Ga3AlSb4 (space group R3m) was studied in SevenNet-l3i5 (machine-learned potential), where its volume per atom equals 29.7 Å³/atom.
Within TPSS, MgHg2PAs (space group P3m1, no. 156) is found to have a volume per atom of 22.1 Å³/atom.
Hf2ZrMoN4 (hafnium zirconium molybdenum nitride) (space group P-6m2, no. 187) (ordered P-6m2 structure with 0% unlike-atom pairs) was studied in PET-OMAD-S (machine-learned potential), where its volume per atom equals 11.4 Å³/atom.
Within GGA-PBE, LaYRu4Sb4 (lanthanum yttrium ruthenium antimonide) (space group C2/m, no. 12) is found to have a volume per atom of 21.8 Å³/atom.
Within r²SCAN, GeSc2SeTe3 (space group Imm2, no. 44) (pressurized to 0.5 GPa) is found to have a volume per atom of 27.7 Å³/atom.
Within PET-MAD-S 1.6 (machine-learned potential), InGaSb2 (indium gallium antimonide) (space group P3m1, no. 156) is found to have a volume per atom of 32.0 Å³/atom.
Within GGA-PBEsol, RuCo3Si8 (space group Cmmm) is found to have a volume per atom of 13.1 Å³/atom.
Experimentally, LuTaO4 (P2/c) at ambient pressure has a volume of 11.92 Å³/atom (diffraction). Within GGA-PBE, LuTaO4 (lutetium tantalum oxide) (space group P-4m2, no. 115) (pressurized to 5 GPa) is found to have a volume per atom of 11.0 Å³/atom.
beta-Sn3N4 was studied in GGA-PBE, where its volume per atom equals 17.2 Å³/atom.
ZrPtP2Br2 (space group Pm, no. 6) was studied in rVV10, where its volume per atom equals 23.2 Å³/atom.
Mg2InSbO2 (space group I4/mmm, no. 139) (pressurized to 4 GPa) was studied in GGA-PBE, where its volume per atom equals 16.1 Å³/atom.
Within GGA-PBE, Sm4Co2Cd3P6 (samarium cobalt cadmium phosphide) (space group Cmcm, no. 63) is found to have a volume per atom of 20.5 Å³/atom.
Experiment gives FeSe2 (Pnnm) a volume of 16.48 Å³/atom (50 K, diffraction). Within SevenNet-0 (machine-learned potential), ferroselite (FeSe2) is found to have a volume per atom of 16.7 Å³/atom.
Within PBE+U, NiWO3F2 (space group Cmcm, no. 63) is found to have a volume per atom of 13.2 Å³/atom.
Within GGA-PBEsol, GaSb (space group P4/mmm) (at 6 GPa) is found to have a volume per atom of 21.1 Å³/atom.
CaZnTi2O6 (space group P4/mmm) was studied in GGA-PBE, where its volume per atom equals 11.6 Å³/atom.